Ag4SrAs2 (R-3m): calculated and measured properties

### Lattice constant a
| source | value | notes |
|---|---|---|
| measured | 4.556 Å | single crystal, single-crystal X-ray diffraction |
| DFT-PBE | 4.614 Å | calculated |
| DFT-r2SCAN | 4.576 Å | calculated |

### Lattice constant c
| source | value | notes |
|---|---|---|
| measured | 24.041 Å | single crystal, single-crystal X-ray diffraction |
| DFT-PBE | 24.42 Å | calculated |
| DFT-r2SCAN | 24.3 Å | calculated |